Calculated properties

PET-OMat-S (machine-learned potential) predicts that InAg3 in I4/mmm has a volume of 19.0 Å³ per atom. Experiment gives InAg3 (Pm-3m) a volume of 17.79 Å³/atom (diffraction).

r2SCAN gives ordered PtGe0.25Si0.75 in Pm a volume of 15.4 Å³ per atom.

PBE gives CdHg5SeS5 in Pm a volume of 27.3 Å³ per atom.

PBE gives Al6As4SbP in Cm a volume of 24.1 Å³ per atom.

PBE predicts that SnSi4Ge4C in Cm has a volume of 20.2 Å³ per atom.

PBEsol gives orthorhombic tridymite (SiO2) in C222_1 a volume of 15.3 Å³ per atom. Experimentally, it has a volume of 15.08 Å³/atom (diffraction).

PBEsol gives Nb3S2O2 in Pm a volume of 16.4 Å³ per atom.

PBEsol predicts that WIrO4 in P2_1/c has a volume of 11.1 Å³ per atom.

MACE-MPA-0+D3(BJ) (machine-learned potential) predicts that Zr3GeO8 in I-42m has a volume of 11.2 Å³ per atom. In the lab, Zr3GeO8 (I-42m) shows a volume of 10.91 Å³/atom (diffraction).

PET-OMAD-S+D3(BJ) (machine-learned potential) predicts that ordered PbSn0.5Si0.5Cl6 in C2 has a volume of 28.7 Å³ per atom.

MACE-MPA-0 (machine-learned potential) gives SnHf2O6 in C222 a volume of 24.7 Å³ per atom.

rev-vdW-DF2 predicts that Ge2C3 in R3m has a volume of 11.4 Å³ per atom.

PBEsol predicts that rock-salt ZnO has a volume of 9.7 Å³ per atom. When ZnO (P63mc) is measured, the volume is 11.90 Å³/atom (293 K, diffraction).

GFN1-xTB (tight binding) gives R8 Si in R-3 a volume of 19.9 Å³ per atom. Experiment gives Si (Fd-3m) a volume of 20.02 Å³/atom (diffraction).

PBE predicts that Pt2B in P63/mmc has a volume of 13.0 Å³ per atom.

MACE-MPA-0 (machine-learned potential) predicts that Bi2O2Se in I4/mmm has a volume of 19.1 Å³ per atom. As measured, it has a volume of 18.49 Å³/atom (diffraction).